Calculated properties

We ran r2SCAN+rVV10 on HfSnS$_{2}$Se$_{2}$ (P3m1, No. 156) and found that its calculated widest gap near the Fermi level is 0.961 eV and its calculated gap between filled and empty levels is 0.961 eV.

We ran PBE0 on the v$_\text{Ga}^{×}$ defect in gallium aluminum nitride (GaAlN$_{2}$) (P4/mmm, No. 123) (under +0.8% of biaxial strain in the (001) plane, 32-atom cell) (remark: doubtful: the moment doesn't fit the electron count, so bands are partly filled on this k-mesh) and found that its calculated widest gap near the Fermi level is 2.018 eV, its calculated gap between filled and empty levels is 0.000 eV, its net spin moment of the cell is 1.749 μB and its largest spin moment on one atom is 0.132 μB.

When HfZrSn$_{4}$S$_{8}$Se$_{4}$ (P1, No. 1) is calculated with r2SCAN+D3(BJ), the calculated widest gap near the Fermi level is 0.912 eV and the calculated gap between filled and empty levels is 0.912 eV.

When the O$_\text{N}$ defect (site 7 of 8) in GeSi$_{5}$N$_{8}$ (Pm, No. 6) (1 in 16) is calculated with r²SCAN, the calculated widest gap near the Fermi level is 4.161 eV and the calculated gap between filled and empty levels is 0.000 eV.

We ran HSE06@PBE on the C$_\text{N}$ defect (site 2 of 2) in beta-Si$_{3}$N$_{4}$ (12.5% C) and found that its calculated widest gap near the Fermi level is 2.652 eV, its calculated gap between filled and empty levels is 1.448 eV, its net spin moment of the cell is 0.993 μB and its largest spin moment on one atom is 0.223 μB. As measured, undoped Si3N4 (amorphous) has a band gap of 5.0 eV (stoichiometric).

When the H$_\text{i}^{×}$ defect in Sn$_{3}$SiC$_{4}$ (P-43m, No. 215) (32-atom cell) is calculated with PBEsol, the calculated widest gap near the Fermi level is 1.489 eV and the calculated gap between filled and empty levels is 0.000 eV.

When Pb2GeS4 (P21/c) is calculated with PBE, the calculated widest gap near the Fermi level is 1.908 eV and the calculated gap between filled and empty levels is 1.908 eV. As measured, it has a band gap of 2.29 eV (α, monoclinic).

When the Y$_\text{Hf}$ defect in monoclinic HfO$_{2}$ (P2$_{1}$/c, No. 14) (12.5% Y) is calculated with r2SCAN+D3(BJ), the calculated widest gap near the Fermi level is 4.719 eV and the calculated gap between filled and empty levels is 0.000 eV. As measured, undoped HfO2 (monoclinic, P21/c) has a band gap of 6.0 eV (approximate).

We ran PBEsol on Cd2SSe (R3m) and found that its calculated widest gap near the Fermi level is 0.549 eV and its calculated gap between filled and empty levels is 0.549 eV.

When GeSi3 (P3m1) is calculated with HSEsol, the calculated widest gap near the Fermi level is 0.878 eV and the calculated gap between filled and empty levels is 0.878 eV.

We ran r2SCAN+D3(BJ) on the Ta$_\text{Mo}$ defect (site 2 of 2) in WMoTe$_{2}$SSe (P1, No. 1) (1 in 4) and found that its calculated widest gap near the Fermi level is 0.551 eV and its calculated gap between filled and empty levels is 0.000 eV.

When an isolated sheet of gallium selenide (GaSe) is calculated with PBEsol, the calculated widest gap near the Fermi level is 2.101 eV and the calculated gap between filled and empty levels is 2.101 eV.

We ran BLYP on the Sn$_\text{P}$ defect (site 4 of 7) in gallium aluminum phosphide (Ga$_{3}$Al$_{4}$P$_{7}$) (R3m, No. 160) (3.57% Sn) (remark: doubtful: the moment doesn't fit the electron count, so bands are partly filled on this k-mesh) and found that its calculated widest gap near the Fermi level is 0.582 eV and its calculated gap between filled and empty levels is 0.000 eV.

When the v$_\text{Pb}^{×}$ defect (next to 1 S and 5 Te) in Pb$_{3}$STe$_{2}$ (I4/mmm, No. 139) (30-atom cell) is calculated with PBE, the calculated widest gap near the Fermi level is 0.527 eV and the calculated gap between filled and empty levels is 0.000 eV.

We ran LDA on the v$_\text{Te}^{×}$ defect in Bi$_{2}$Te$_{2}$Se (R-3m, No. 166) (35-atom cell) and found that its calculated widest gap near the Fermi level is 0.384 eV and its calculated gap between filled and empty levels is 0.384 eV. As measured, undoped Bi2Te2Se (kawazulite, rhombohedral tetradymite-type, R-3m) has a band gap of 0.3 eV (single crystal, 295 K, infrared reflectance with Kramers-Kronig analysis).

We ran rVV10 on SiS2-type BeCl$_{2}$ and found that its calculated widest gap near the Fermi level is 6.200 eV and its calculated gap between filled and empty levels is 6.200 eV.

When the v$_\text{Zr}^{×}$ defect in hafnium zirconium oxide (HfZrO$_{4}$) (P-4m2, No. 115) (24-atom cell) is calculated with HSE06@PBE, the calculated widest gap near the Fermi level is 3.229 eV, the calculated gap between filled and empty levels is 1.589 eV, the net spin moment of the cell is 4 μB and the largest spin moment on one atom is 0.408 μB.

When the v$_\text{Hf}^{×}$ defect (4-fold site) in Hf$_{2}$CoAuSn$_{2}$ intermetallic (R3m, No. 160) (24-atom cell) is calculated with LDA (remark: doubtful: the moment doesn't fit the electron count, so bands are partly filled on this k-mesh), the calculated widest gap near the Fermi level is 0.403 eV and the calculated gap between filled and empty levels is 0.000 eV.

We ran PBEsol0 on BiSb$_{3}$Se$_{2}$Te$_{4}$ (Cm, No. 8) and found that its calculated widest gap near the Fermi level is 0.865 eV and its calculated gap between filled and empty levels is 0.865 eV.

When the v$_\text{Te}^{×}$ defect in magnesium telluride (MgTe) (Cmc2$_{1}$, No. 36) (under +1.5% of biaxial strain in the (10-10) plane, 32-atom cell) is calculated with PBE, the calculated widest gap near the Fermi level is 1.579 eV and the calculated gap between filled and empty levels is 1.579 eV. As measured, undoped MgTe (phase not stated) has a band gap of 3.49 eV.

When the v$_\text{Ga}^{×}$ defect in GaAlPAs (Pmm2, No. 25) (32-atom cell) is calculated with r²SCAN (remark: doubtful: the moment doesn't fit the electron count, so bands are partly filled on this k-mesh), the calculated widest gap near the Fermi level is 1.158 eV and the calculated gap between filled and empty levels is 0.000 eV.

When the Li$_\text{i}^{×}$ defect in Ge$_{3}$Si$_{3}$N$_{8}$ (P-6, No. 174) (28-atom cell) is calculated with PBE+D3(BJ), the calculated widest gap near the Fermi level is 3.043 eV and the calculated gap between filled and empty levels is 0.000 eV.

When rubidium nickel fluoride (Rb$_{2}$NiF$_{6}$) (Fm-3m, No. 225) is calculated with HSE03, the calculated widest gap near the Fermi level is 5.443 eV and the calculated gap between filled and empty levels is 4.135 eV.

We ran PBE0+D3(BJ)-ATM on N substituting for O (site 2 of 2) in In3GaO6 (R3) (1 in 24) and found that its calculated widest gap near the Fermi level is 2.938 eV, its calculated gap between filled and empty levels is 2.938 eV, its net spin moment of the cell is 1 μB and its largest spin moment on one atom is 0.658 μB.

When the O$_\text{i}^{×}$ defect in aluminum oxide (Al$_{2}$O$_{3}$) (R-3, No. 148) (40-atom cell) is calculated with HSE06, the calculated widest gap near the Fermi level is 7.222 eV and the calculated gap between filled and empty levels is 7.222 eV. Experimentally, undoped Al2O3 (sapphire, R-3c) has a band gap of 9.0 eV.

We ran PBEsol on the v$_\text{Br}^{×}$ defect in K$_{2}$BrCl (P4/mmm, No. 123) (32-atom cell) and found that its calculated widest gap near the Fermi level is 3.567 eV and its calculated gap between filled and empty levels is 0.200 eV.

When the C$_\text{B}$ defect (next to 1 As and 5 B) in B$_{6}$As (R-3m, No. 166) (4.17% C) is calculated with MS2, the calculated widest gap near the Fermi level is 2.767 eV and the calculated gap between filled and empty levels is 0.000 eV. Measurements on undoped B6As (R-3m) find a band gap of 3.47 eV.

When Ga$_{3}$PAs$_{2}$ (P3m1, No. 156) is calculated with PBE+D3(BJ), the calculated widest gap near the Fermi level is 0.523 eV and the calculated gap between filled and empty levels is 0.523 eV.

We ran PBE+D3 on aluminum gallium nitride (Al$_{3}$Ga$_{2}$N$_{5}$) (R-3m, No. 166) and found that its calculated widest gap near the Fermi level is 2.167 eV and its calculated gap between filled and empty levels is 2.167 eV. Experimentally, Al0.6Ga0.4N (alloy, wurtzite, P63mc) has a band gap of 4.72 eV (film, 295 K, optical transmission).

When the Nb$_\text{Mo}$ defect (next to 3 Se and 3 Te) in Mo$_{2}$Se$_{3}$Te (Pmn2$_{1}$, No. 31) (1 in 8) is calculated with PBE+D3(BJ), the calculated widest gap near the Fermi level is 0.487 eV and the calculated gap between filled and empty levels is 0.000 eV. As measured, Mo2Se3Te (alloy, P63/mmc) has an optical gap of 1.42 eV (1 layer, photoluminescence peak).

We ran RPBE on the K$_\text{Ba}$ defect in barium hafnium zirconium oxide (Ba$_{2}$HfZrO$_{6}$) (P4/mmm, No. 123) (25% K) (remark: doubtful: the moment doesn't fit the electron count, so bands are partly filled on this k-mesh) and found that its calculated widest gap near the Fermi level is 3.556 eV and its calculated gap between filled and empty levels is 0.000 eV.

When GeBi$_{4}$Te$_{7}$ (P-3m1, No. 164) is calculated with LDA, the calculated widest gap near the Fermi level is 0.406 eV and the calculated gap between filled and empty levels is 0.406 eV. Measurements on it find a band gap of 0.21 eV (powder, temperature dependence of resistivity in the intrinsic region).